Computed values

1. ZrTaAlC (P-6m2, #187): MACE-MPA-0 (machine-learned potential) bulk modulus B_0 151 GPa
2. cubic CaTiO3 (Pm-3m, #221): GW (G0W0 from PBE) calculated bandgap energy 3.36 eV; vs experiment: CaTiO3 (perovskite, Pnma): band gap = 3.56 eV
3. In3NP2 (P3m1, #156): DFT (PBE) density ρ 5.095 g/cc, mean distance to the closest neighbouring atom 2.384 Å, length of lattice vector a 4.004 Å, unit cell dimension c 9.869 Å, avg. 1NN shell distance (In site) 2.444 Å
4. V12AlSn3 (Pmmm, #47), under biaxial strain of +2.25% in the (100) plane, other dimensions fixed: DFT (r2SCAN) (remark: doubtful) density of states within about 0.4 eV of the Fermi energy 1.176 states/eV per atom
5. LaCuOSe (P4/nmm), +2% biaxial strain in the (110) plane: DFT (PBE) average volume per atom 18.8 Å3/atom; vs experiment: unstrained LaCuOSe (P4/nmm): volume = 18.19 Å³/atom (diffraction)
6. Fe2Co2Ni (I4mm, #107): rSCAN calculated bandgap energy 0.00 eV
7. NaFeHf2O6 (Amm2, #38): DFT (r2SCAN) (remark: not the ground state) density ρ 6.462 g/cc, mean distance to the closest neighbouring atom 2.011 Å, length of lattice vector a 8.061 Å, lattice constant b 5.594 Å, mean distance between the sodium site and the 20 closest atoms 3.286 Å
8. Eu2RhHg2Ge5 (Ibam, #72): PBE+U maximum atom-resolved spin moment 6.740 Bohr magnetons